Q: What does r2SCAN+U+rVV10 give for melilite-type Ba2CoGe2O7?
A: The calculated band gap is 2.76 eV.

Q: What does r2SCAN give for the (02-1) surface of Pd4Cu5Sb in P-1?
A: The work function is 4.77 eV.

Q: What does PBEsol give for Ti3Pd2 in P4/mmm?
A: The shear modulus is 56 GPa and the Young's modulus is 150 GPa.

Q: What does r2SCAN+rVV10 give for the (10-11) surface of Cs3O in P6_3/mcm?
A: The surface energy is 0.14 J/m2.

Q: What does r2SCAN give for the (1 1 1) surface of YPd2Ge in Pnma?
A: The surface energy is 1.39 J/m2.

Q: What does r2SCAN+rVV10 give for the (001) surface of NbCl4 in C2/m?
A: The surface energy is 0.12 J/m2.

Q: What does HSE06 give for 2H-AgAlO2?
A: The calculated least direct gap is 4.09 eV.

Task: estimate the the bands' velocities (r2SCAN, with PBEsol's spin-orbit correction) result for Pt7Sb in Fm-3m.
Answer: plasma energy in r2SCAN 3.16 eV

Q: What does r2SCAN+D4 give for Ge3As2Te6 in R-3m?
A: The formation energy is 0.00 eV/atom.

Q: What does r2SCAN with independent particles and HSE06's gap, where absorption reaches 1 per μm give for Ta3O7F in Cmm2 (gap: HSE06, wavelength: 450, thickness: 500) (remark: by direct transitions alone, 0.78 eV above the indirect gap)?
A: The photon energy at which absorption reaches 1 per μm is 4.71 eV.

Q: What does HSE06 give for ScInO3 in R-3?
A: The lattice thermal conductivity along a at 300 K by the Boltzmann equation in HSE06 is 11.07 W/(m K), the lattice thermal conductivity along b at 300 K by the Boltzmann equation in HSE06 is 11.07 W/(m K), the lattice thermal conductivity along c at 300 K by the Boltzmann equation in HSE06 is 10.74 W/(m K), the free path beyond which half of the heat is carried at 300 K by the Boltzmann equation in HSE06 is 91.3 nm, the mean lattice thermal conductivity with one isotope of each element at 300 K by the Boltzmann equation in HSE06 is 10.97 W/(m K) and the share of the heat-carrying phonons' scattering that is by four-phonon collisions at 300 K by the Boltzmann equation in HSE06 is 3.9 %.

Q: What does HSE06+D3 give for Sb2OSe2 in C2/m?
A: The volume is 22.1 Å³/atom.

Q: What does r2SCAN give for MgZnO2 in Pna21?
A: The calculated Kane energy of the transition across the least direct gap is 5.72 eV.

Task: estimate the r2SCAN result for La4Mg3Rh2 in P2/m.
Answer: volume 27.9 Å³/atom

Task: estimate the a model fitted to full electron-phonon transport (PBEsol, on bands fitted to HSE06's) result for HgBeSe2 in I-42d.
Answer: best power factor with electrons, as a mean over directions, by a model fitted to full matrix elements 5.4 μW/(cm K²)

Q: What does r2SCAN give for silinaite (NaLiSi2O5·2H2O)?
A: The volume is 9.9 Å³/atom.
As measured, NaLiSi2O5·2H2O (C2/c) has a volume of 10.04 Å³/atom (diffraction).